We ran LDA on a sheet of TlCuS (P4/nmm) (2 layers) and found that its calculated band gap is 0.29 eV. When an ultrathin sheet of PbZnSeTe (No. 156) (1-layer) is calculated with HSEsol, the calculated band gap is 1.89 eV. When Rb4OBr2 (No. 139) is calculated with r²SCAN-L, the calculated smallest direct gap is 0.718 eV. We ran HISS on Sn at the Si position (SnSi) (site 1 of 2) in Hf5Si4 (No. 92) (1 out of 16) and found that its density of states within about 0.4 eV of the Fermi level is 0.395 states/eV per atom. When the (11-20) face of HfTiN (No. 156) (6.2 Å thick layer) is calculated with PBEsol, the density of states within about 0.2 eV of the Fermi level is 0.815 states/eV per atom. We ran AM05 on the (10-10) surface of Ca3Mg4 (P63/m) (8.1 Å film) and found that its work function is 1.85 eV. When the (100) surface of WMoCr (P4/nmm) (4.6 Å film) is calculated with LDA, the work function is 4.33 eV. We ran PBEsol on N at the O position (NO) (site 3 of 3) in KLaTi2O6 (No. 123) (x_N = 4.17%) and found that its net spin moment of the cell is 1.002 μB and its largest spin moment on one atom is 0.419 μB. When Rh2CoAl (Fm-3m) is calculated with LDA, the density of states within about 0.2 eV of the Fermi level is 1.413 states/eV per atom, the mean Fermi velocity is 1.452 10⁵ m/s, the spin polarisation near the Fermi level is -84.18 % and the largest spin moment on one atom is 1.886 μB. We ran r2SCAN on the (001) face of SrOsO3 (No. 12) (4.1 Å thick layer) and found that its surface energy is 0.94 J/m2. We ran PBEsol on a neutral Hg-on-Te antisite (3-fold site) in Cd2HgTe3 (C2) (24-atom cell, from the pure elements) and found that its formation energy is 1.35 eV. We ran mBEEF on the (100) face of B5N4P (No. 82) (12.1 Å thick layer) and found that its ionization potential is 5.50 eV. When Zn at the Al position (ZnAl) in ordered In0.75Al0.25As0.25Sb0.75 (No. 38) (1 out of 4) is calculated with r²SCAN+SOC (remark: doubtful: it includes the strain energy of another functional's geometry), the substitution energy is 0.59 eV. When a neutral Ag-on-Sc antisite (AgSc) (next to 4 Ag and 9 Sc) in Sc4RuAg (No. 123) (24 atoms/cell) is calculated with HSE06, the density of states within about 0.4 eV of the Fermi level is 0.565 states/eV per atom. When the (311) face of L12 MnNi3 (No. 221) (6.3 Å thick layer) is calculated with HSE06, the density of states within about 0.2 eV of the Fermi level is 0.233 states/eV per atom, the spin polarisation near the Fermi level is -28.91 % and the largest spin moment on one atom is 4.197 μB. We ran r2SCAN on a neutral Sr vacancy in Sr4RuFe3O12 (P4/mmm) (40-atom cell) and found that its density of states within about 0.4 eV of the Fermi level is 0.229 states/eV per atom, its spin polarisation near the Fermi level is 53.75 %, its net spin moment of the cell is 29.88 μB and its largest spin moment on one atom is 3.507 μB. When the (101) face of TaWSi4 (No. 123) (12.0 Å thick layer) is calculated with SOGGA, the work function is 4.99 eV. We ran HSE06 on the (101) face of δ′-Ti2N (3.7 Å thick layer) (remark: doubtful: it includes the strain energy of another functional's geometry) and found that its surface energy is 2.58 J/m2. We ran PBEsol on Zr6In4AlGa (No. 139) and found that its volume is 20.3 Å³/atom. We ran HSE06 on SrSn2Te3 (No. 26) and found that its calculated widest gap near the Fermi level is 0.893 eV and its calculated gap between filled and empty levels is 0.893 eV. When a neutral O vacancy in Ba3SiO (Imma) (30-atom cell, from the pure elements) is calculated with PBEsol, the formation energy is 6.18 eV. We ran vdW-DF3-opt2 on an ultrathin sheet of TlOCl (No. 59) (2-layer-thick film) and found that its ionization potential is 7.63 eV. When Ga at the Be position (GaBe) in SrBeF4 (No. 14) (1 out of 8) is calculated with HSE06, the lattice constant a is 5.488 Å, the lattice constant b is 8.240 Å, the lattice constant c is 8.612 Å, the mean distance from the doped site to its 4 nearest neighbours is 1.911 Å and the change in volume per atom is 3.342 %. We ran LDA on Ti2RuPtBi2 (I-42d) and found that its hole mass (harmonic mean over directions) is 0.512 m_e. When the (001) face of MnSe2O5 (No. 15) (12.7 Å thick layer) is calculated with PBEsol, the ionization potential is 4.47 eV. When an ultrathin sheet of ordered AuBr0.5I0.5 (No. 101) (1-layer) is calculated with HISS (remark: doubtful), the ionization potential is 5.68 eV. When Cd at the Au position (CdAu) in HfAuIn (No. 216) (1 out of 16) is calculated with rev-vdW-DF2 (remark: doubtful: it includes the strain energy of another functional's geometry), the substitution energy is 2.32 eV. As measured, Hf0.2Ti0.8N (alloy, Fm-3m) has a Young's modulus of 447 GPa (film, Berkovich nanoindentation). We ran PET-OMat-S (machine-learned potential) on ordered Hf0.2Ti0.8N (No. 71) and found that its shear modulus (Hill average) is 150.7 GPa, its Young's modulus (Hill average) is 379.4 GPa, its Poisson's ratio (Hill average) is 0.259, its longitudinal speed of sound in a polycrystal is 8.000 km/s, its transverse speed of sound in a polycrystal is 4.562 km/s and its elastic Debye temperature is 698.5 K. When the (110) face of ZrPd2In (No. 225) (6.9 Å thick layer) is calculated with LDA, the work function is 3.97 eV. We ran GAM on the (001) face of TaNi4P2 (No. 136) (3.5 Å thick layer) (remark: doubtful: it includes the strain energy of another functional's geometry) and found that its surface energy is 2.08 J/m2. We ran HSE06+D3(BJ) on a neutral O interstitial (O_i) in ordered Zr0.2Ti0.8S2 (No. 164) (45 atoms/cell) and found that its calculated widest gap near the Fermi level is 0.454 eV and its calculated gap between filled and empty levels is 0.454 eV. When ordered Cs0.5Rb0.5SrCl3 (No. 65) is calculated with HSE06, the mean distance from Rb to its 8 nearest neighbours is 3.704 Å.